Calculated properties

Q: What does GW (G0W0 from PBE) give for Al2GaSb3 (space group P3m1, No. 156)?
A: The calculated band gap Eg is 1.01 eV.

Q: What does PBEsol give for AlGa3O6 (space group Cm) (+2% biaxial strain in the (010) plane, other dimensions held)?
A: The calculated band gap Eg is 2.33 eV.
In the lab, Al0.5Ga1.5O3 (alloy, monoclinic beta, C2/m) shows a band gap of 5.15 eV (film, XPS energy loss onset).

Q: What does LDA give for PtPdSe2 (space group C2/m, No. 12)?
A: The calculated band gap Eg is 0.00 eV.

Task: estimate the HSE06@PBE result for W2MoO9 (space group Cmmm) (-2% biaxial strain in the (001) plane).
Answer: calculated band gap Eg 1.87 eV

Q: What does HSEsol give for WIrO4 (space group P-421m)?
A: The calculated band gap Eg is 0.00 eV.

Task: estimate the HSEsol result for Pb2ZrTiO6 (space group I4mm) (-1% biaxial strain in the (100) plane).
Answer: calculated band gap Eg 3.66 eV

Task: estimate the HSE03 result for boron phosphide (space group P63/mmc, No. 194).
Answer: calculated band gap Eg 0.00 eV
In the lab, BP (zinc blende, F-43m) shows a band gap of 2.02 eV (single crystal, 298 K, indirect, photo-emf at Au contact).

Task: estimate the PBEsol result for NaZn2Ge2 (space group I4/mmm) (+2% uniaxial strain along [001]).
Answer: calculated band gap Eg 0.00 eV